First-principles data

PET-OMat-S (machine-learned potential) run on tetragonal V2FeAu in P4/mmm, 16 GPa finished: volume = 12.9 Å³ per atom
GGA-PBE run on rutile manganese difluoride in P4_2/mnm finished: volume = 13.5 Å³ per atom [lab value: volume 13.10 Å³/atom (diffraction)]